Calculated properties

Ca3PbSe4 [Pmmm] / HSE06 hybrid DFT / calculated E_g^dir: 2.58 eV / calculated E_g (with SOC): 1.89 eV / density: 4.92 g/cm³ / decomposition energy ΔE_d (compound minus competing phases): 13 meV/atom
Gd2ICl5 [Pm, no. 6] / HSE06 hybrid DFT / calculated E_g^dir: 3.55 eV
thallium copper hafnium selenide (TlCuHfSe3) [Cmcm, no. 63] / HSE06 hybrid DFT / calculated E_g^dir: 1.28 eV / calculated E_g (with SOC): 1.19 eV
titanium vanadium oxide (Ti2VO5) [C2/c, no. 15] / r2SCAN+U+rVV10 / calculated E_g^dir: 0.62 eV
gold tantalum telluride (Au3TaTe4) [P-43m, no. 215] / HSE06 hybrid DFT / calculated E_g^dir: 1.96 eV / calculated E_g (with SOC): 1.66 eV
MgSrBaTeO6 [F-43m, no. 216] / HSE06 hybrid DFT / calculated E_g^dir: 4.24 eV
InVCl3 [R-3] / HSE06 hybrid DFT / calculated E_g^dir: 2.73 eV / calculated E_g (with SOC): 2.68 eV
sodium yttrium oxide (Na5YO4) [Pbca, no. 61] / HSE06 hybrid DFT / calculated E_g^dir: 3.93 eV
Cu2CdGeTe3Se [Cm] / HSE06 hybrid DFT / calculated E_g^dir: 0.73 eV / density: 5.85 g/cm³ / decomposition energy ΔE_d (compound minus competing phases): 10 meV/atom
GaMn2SbO6 [R3, no. 146] / r2SCAN+U / calculated E_g^dir: 2.00 eV / calculated E_g (with SOC): 1.91 eV
Bi6TeO12 [R-3, no. 148] / r2SCANh / calculated E_g^dir: 3.93 eV / calculated E_g (with SOC): 3.49 eV / density: 8.79 g/cm³
cesium gold tin telluride (CsAuSnTe3) [C2/m, no. 12] / HSE06 hybrid DFT / calculated E_g^dir: 0.74 eV / calculated E_g (with SOC): 0.77 eV
GeAs4Te8 [F-43m, no. 216] / HSE06 hybrid DFT / calculated E_g^dir: 0.83 eV / calculated E_g (with SOC): 0.24 eV
HgCuAgSiS4 [I-4, no. 82] / HSE06 hybrid DFT / calculated E_g^dir: 1.46 eV
strontium ruthenium oxide (Sr6Ru3O14) [P3, no. 143] / HSE06 hybrid DFT / calculated E_g^dir: 1.21 eV
ZrTl2Ge3O9 [P6_3/m, no. 176] / HSE06 hybrid DFT / calculated E_g^dir: 4.41 eV / calculated E_g (with SOC): 4.24 eV / density: 5.98 g/cm³ / decomposition energy ΔE_d (compound minus competing phases): -15 meV/atom
scandium indium sulfide (ScInS3) [Cmc2_1, no. 36] / HSE06 hybrid DFT / calculated E_g^dir: 2.88 eV / calculated E_g (with SOC): 2.79 eV
Zn2Al2O5 [R3m] / r2SCAN meta-GGA / calculated E_g^dir: 2.74 eV
BaMg6O17As4 [R-3m, no. 166] / r2SCAN meta-GGA / calculated E_g^dir: 2.60 eV
magnesium gallium tin nitride (MgGa2SnN4) [I-42m, no. 121] / HSE06 hybrid DFT / calculated E_g^dir: 2.44 eV / calculated E_g (with SOC): 2.43 eV
CuBF5 [C2/c, no. 15] / r2SCAN meta-GGA / calculated E_g^dir: 1.63 eV
hexagonal antiperovskite BiBa3N / r2SCANh / calculated E_g^dir: 1.59 eV / calculated E_g (with SOC): 1.21 eV / density: 6.14 g/cm³ / decomposition energy ΔE_d (compound minus competing phases): -134 meV/atom
chalcopyrite SnBeP2 / HSE06+D3 / calculated E_g^dir: 1.63 eV / calculated E_g (with SOC): 1.51 eV / density: 4.16 g/cm³ / decomposition energy ΔE_d (compound minus competing phases): 5 meV/atom
MgLi2GeTe4 [I-4, no. 82] / HSE06 hybrid DFT / calculated E_g^dir: 2.15 eV / calculated E_g (with SOC): 1.64 eV
Al2SbP [I-42d, no. 122] / HSEsol / calculated E_g^dir: 1.71 eV / calculated E_g (with SOC): 1.61 eV / density: 3.56 g/cm³ / decomposition energy ΔE_d (compound minus competing phases): 34 meV/atom
enargite-type Cu3PS4 / HSE06 hybrid DFT / calculated E_g^dir: 2.52 eV / density: 4.13 g/cm³ / decomposition energy ΔE_d (compound minus competing phases): -92 meV/atom
bismuth magnesium telluride (Bi2MgTe4) [R-3m, no. 166] / HSE06 hybrid DFT / calculated E_g^dir: 1.01 eV / calculated E_g (with SOC): 0.12 eV
Sr5W3O14 [Cc] / HSE06 hybrid DFT / calculated E_g^dir: 4.16 eV / calculated E_g (with SOC): 3.93 eV / density: 6.37 g/cm³ / decomposition energy ΔE_d (compound minus competing phases): 56 meV/atom
Rb2GeS3 [C2/m] / HSE06 hybrid DFT / calculated E_g^dir: 3.49 eV / calculated E_g (with SOC): 3.41 eV
KCuTe2 [P21/c] / HSE06 hybrid DFT / calculated E_g^dir: 1.63 eV / calculated E_g (with SOC): 1.27 eV
rubidium silver silicide (Rb3AgSi4) [Pmmn, no. 59] / r2SCAN meta-GGA / calculated E_g^dir: 1.64 eV
orthorhombic GaLiSe2 / r2SCAN meta-GGA / calculated E_g^dir: 2.69 eV; vs measured: band gap 3.3 eV (powder, diffuse reflectance)